Simulation summary

Al9N2Y3 in P-3m1, #164 was studied in SevenNet-l3i5 (machine-learned potential), where its bulk elastic modulus equals 47 GPa.

FePb in P6/mmm, #191 was studied in MS2 (remark: doubtful: it includes the strain energy of another functional's geometry), where its formation energy equals 0.2 eV atom⁻¹.

Within r2SCAN+D3(BJ), C6H8N2O3 in C2/c is found to have a shortest N–neighbor distance in the first coordination shell of 1.022 Å and a d_max from N to its first coordination shell of 1.341 Å.

Experimentally, La4Ti3O12 (R-3) has a volume of 12.33 Å³/atom (diffraction). Within r²SCAN, La4Ti3O12 in R-3 is found to have an atomic volume of 12 Å3/atom.

GeLaRu2Si in I4mm, #107 (+0.75% isotropic strain within the (001) plane) was studied in r²SCAN, where its calculated VBM–CBM gap equals 0.0 eV.

Au4LaSn3 in P4/mmm, #123 was studied in GGA-PBEsol, where its softest optical mode frequency at q = 0 (negative if unstable) equals -44.89 cm-1.

Bi2O6Sr in P-31m, #162 (+3% [11-20] uniaxial strain, lateral dimensions fixed) was studied in evGW0@PBEsol, where its calculated minimum direct band gap equals 2.744 eV and its median optical transition energy E_med equals 8.516 eV.

Co2Ru3 in I4/mmm, #139 (+1.2% [001] uniaxial strain) was studied in GGA-PBEsol, where its strain energy per atom equals 1.390 meV atom⁻¹ and its uniaxial stress σ (positive in tension) equals 3.356 GPa.

Ag2Ni5Sn in I4/mmm, #139 (lattice parameters set to Ni5Cu2Sn values) was studied in vdW-DF-cx, where its DOS near E_F (about ±0.2 eV) equals 0.879 states/eV per atom.

Within r2SCAN+rVV10, Fe2Rh5Si in Pbam is found to have a DOS near E_F (about ±0.4 eV) of 0.503 states/eV per atom, a near-E_F spin polarization of 12.01 % and a max. atomic spin moment m_s of 3.439 μB.

Within vdW-DF-cx, Al5Co2Ti in I4/mmm, #139 is found to have a formation energy of -0.5 eV atom⁻¹.

Within PET-OMat-S (machine-learned potential), Co5Pd4 in I4/mmm, #139 is found to have a VRH shear modulus G of 75.60 GPa, a Young's modulus (Voigt–Reuss–Hill average) of 194.9 GPa, a C11 of 277.7 GPa, a C12 of 70.81 GPa, a C13 of 117.4 GPa and a C33 of 218.8 GPa.

Within TM, Sc3Pd2GaSn3 in P-6 is found to have a DOS near E_F (about ±0.2 eV) of 0.556 states/eV per atom.

Al4As4Ga3Sb3 in R3m, #160 was studied in MACE-MPA-0 (machine-learned potential), where its bulk elastic modulus equals 59 GPa.

C2Ge2PbSi3 in P-4m2, #115 (lattice parameters set to SnSi3C2Ge2 values) was studied in GGA-PBEsol, where its calculated VBM–CBM gap equals 0.0 eV.

Within PBEsol+D3(BJ)-ATM, B12Pu in Fm-3m, #225 is found to have a softest optical mode frequency at q = 0 (negative if unstable) of 243.3 cm-1.

Cd6FNSiSn in F-43m, #216 was studied in PET-MAD-S 1.6 (machine-learned potential), where its softest optical mode frequency at q = 0 (negative if unstable) equals -76.31 cm-1.

Within r²SCAN, C3Zr2 in Cmcm, #63 is found to have a formation energy of -0.2 eV atom⁻¹.

GaLiSe2 in Ibam, #72 was studied in SCAN, where its effective mass of electrons equals 0.41 m₀.

Cr2Mn3V in P4/mmm, #123 (shear strain of +2.25% between the [001] and [110] directions) was studied in r²SCAN, where its DOS near E_F (about ±0.2 eV) equals 1.219 states/eV per atom, its strain energy per atom equals 2.142 meV atom⁻¹ and its shear stress component equals 2.643 GPa.

Ba2GeSe4 in P21/m, #11 was studied in HSE, where its calculated VBM–CBM gap equals 2.4 eV.

Within r2SCAN+rVV10, ReS3Se3Sn2 in Cm, #8 is found to have a formation energy of -0.2 eV atom⁻¹.

Ag3Co2Ru in P3m1, #156 was studied in DFT-LDA, where its magnetic moment equals 0.6 μB/atom.

Mo2Se8TaTi in P-6m2, #187 was studied in rev-vdW-DF2, where its DOS near E_F (about ±0.4 eV) equals 0.347 states/eV per atom.

Within r²SCAN, AgFr3PRb2Sb in R3m, #160 (lattice parameters set to Fr3K2AgSbP values) is found to have an effective mass of electrons of 0.18 m₀.

Within GGA-PBEsol, AuFe8 in Immm, #71 (collinear AFM, moments changing sign from one (001) plane to the next) (remark: doubtful: the cells may differ in a second way, such as a distortion that only some of them made, so their differences needn't come from the stated change) is found to have a DOS near E_F (about ±0.4 eV) of 1.303 states/eV per atom, a max. atomic spin moment m_s of 1.715 μB and a relative energy vs. the run started from ferromagnetic order of 47.22 meV per Fe atom.

Within MACE-MPA-0 (machine-learned potential), Pb3SnCd2S6 in P-3m1 is found to have an atomic volume of 24 Å3/atom.

Within r²SCAN, AlCr2Mn3 in P4/mmm, #123 is found to have a DOS near E_F (about ±0.2 eV) of 0.507 states/eV per atom.

CaCo2GaY in Imm2, #44 was studied in r²SCAN, where its bulk elastic modulus equals 86 GPa.

BiN2Sc3 in P63/mmc, #194 (lattice parameters set to Sc3InN2 values) was studied in r²SCAN, where its mean NN distance equals 2.364 Å and its avg. NN distance at the Bi site (12 neighbors) equals 3.202 Å.

Within r²SCAN, Al2Ga2S5Se in C2, #5 (+1.5% isotropic strain within the (001) plane) is found to have an effective mass of electrons of 0.47 m₀.

Within PET-OMat-S (machine-learned potential), Mn4Nb5Ru in P4/mmm, #123 (+1% isotropic strain within the (001) plane) is found to have an atomic volume of 15 Å3/atom.